Calculated properties

When a (10-10) slab of 2H-SiC (8.0 Å slab, dangling bonds saturated with H) is calculated with HSE06@PBE, the calculated smallest direct gap is 4.234 eV. In the lab, bulk SiC (cubic, F-43m) shows a smallest direct gap of 6.0 eV (300 K).

When an isolated sheet of GeSb2S2Te2 (R3m, no. 160) (1L nanosheet) is calculated with HSE, the calculated smallest direct gap is 0.938 eV.

When wurtzite CdTe is calculated with MS2, the calculated smallest direct gap is 1.052 eV. In experiments on CdTe (P63mc), the band gap is 1.47 eV (film, UV-Vis absorption).

We ran r²SCAN on a (11-20) slab of Ga4P2AsSb (R3m, no. 160) (slab thickness = 4.1 Å) and found that its calculated smallest direct gap is 2.066 eV.

When 4H-ZnS (P63mc) is calculated with HSE06@PBE, the calculated smallest direct gap is 3.200 eV. In experiments on it, the band gap is 3.85 eV (4H).

We ran HSE on a (10-11) slab of hexagonal-diamond Ge (P63/mmc, no. 194) (7.7 Å slab, dangling bonds saturated with H) and found that its calculated smallest direct gap is 1.685 eV.

When a (001) slab of rocksalt PbTe (slab thickness = 19.3 Å) is calculated with HSE, the calculated smallest direct gap is 1.413 eV. Measurements on bulk PbTe (rocksalt, Fm-3m) find a smallest direct gap of 0.32 eV (300 K).

When a slab cut parallel to the (11-20) plane of LiInS2 (thickness ≈ 8 Å, indices referred to the ordered cell, O substituted for the outermost S) is calculated with PBE+D4, the calculated smallest direct gap is 2.281 eV.